* hexagonal ordered GaSe₀.₅S₀.₅ (#187), Br_S defect, 12.5% Br doping: PBE0 (remark: doubtful: a missing or small moment may come from starting with too little spin, or none) computed width of the largest electronic gap close to E_F 0.852 eV, computed gap between the highest occupied and lowest unoccupied levels 0.000 eV, cell spin magnetic moment 0.000 μB, largest on-site spin moment 0.000 μB
* cotunnite-type CaH2 (Pnma), La substituting for Ca, 1 in 8: HSEsol computed width of the largest electronic gap close to E_F 3.132 eV, computed gap between the highest occupied and lowest unoccupied levels 0.000 eV
* NaMgBO3 (C2/c), Ge substituting for B, 1 in 6: HSE06@PBE computed width of the largest electronic gap close to E_F 2.037 eV, computed gap between the highest occupied and lowest unoccupied levels 1.852 eV, cell spin magnetic moment 1 μB, largest on-site spin moment 0.187 μB
* monoclinic ordered Mg₀.₂₅Zn₀.₇₅O (#8), with -2.4% equibiaxial strain applied parallel to (11-20): DFT (PBEsol) computed width of the largest electronic gap close to E_F 1.119 eV, computed gap between the highest occupied and lowest unoccupied levels 1.119 eV [measured: Mg0.25Zn0.75O (alloy, wurtzite, P63mc): band gap 3.8 eV (film, 300 K, optical absorption)]